crystal; symmetry; method; result; experiment
monoclinic Ca2ZrVO6; P21/c; r2SCAN+U; "average Bader volume of Ca 11.5 Å^3; average Bader volume of Zr 9.8 Å^3; average Bader volume of V 6.8 Å^3; average Bader volume of O 13.1 Å^3"; -
cubic WCr3; Fm-3m; DFT (r2SCAN); "CIE 1976 lightness 81; CIELAB a* 2; CIE b* -2; metric chroma C*ab 3"; -
monoclinic Ti4Ta2In3N3; C2/c; DFT (r2SCAN); ΔHf -1.0 eV/atom; -
monoclinic C14H13NOS; P21; hybrid DFT (HSE06); "calculated Eg (direct) 3.99 eV; calculated E_gap with SO coupling 3.98 eV"; -
monoclinic CsAu2F7; C2/c; DFT (r2SCAN); "5p-projected electron count per Cs site in the occupied bands 6.0; cesium 5p band centre (filled states only, valence band top at zero) -4.57 eV; 5d-projected electron count per Au site in the occupied bands 8.6; gold 5d band centre (filled states only, valence band top at zero) -2.77 eV; 2p-projected electron count per F site in the occupied bands 5.6; fluorine 2p band centre (filled states only, valence band top at zero) -2.78 eV"; -
tetragonal Ba3Ti2S7; I4/mmm; DFT (r2SCAN); "electron effective mass for density of states calculations 0.74 m0; CB effective density of states at 300 K 1.6e+19 cm^-3; energy distance from the lowest conduction band to the next 0.02 eV; hole mass 0.96 m0; valence-band density-of-states effective mass 2.2 m0; valence band effective density of states Nv at 300 K 8.5e+19 cm^-3"; -
tetragonal Cu2Ge; P4/nmm; DFT (r2SCAN); "average Bader volume of Cu 12.0 Å^3; average Bader volume of Ge 16.6 Å^3"; -
orthorhombic KMoO2F3; Imma; r2SCAN+SOC; "magnitude of the valence-band spin splitting 0.00 meV; VB spin-splitting coefficient α 0.00 eV Å; spin splitting of the conduction band 0.00 meV; spin-splitting strength α in the conduction band 0.00 eV Å"; -
tetragonal Ca2NiN2; I4/mmm; DFT (r2SCAN); bulk modulus B0 93 GPa; -
C7H3BrFNO3; P21; r2SCAN+rVV10; average volume per atom 12 Å³/atom; volume 12.48 Å³/atom (173 K, diffraction)
Mg8Rh; I4/mmm; DFT (r2SCAN); "4d-projected electron count per Rh site in the occupied bands 9.0; centre of gravity of the occupied Rh 4d states with respect to the Fermi energy -2.13 eV"; -
ZrGaGe; Cmcm; DFT (r2SCAN); "CIE 1976 lightness 78; CIELAB a* -3; CIE b* -3; metric chroma C*ab 4"; -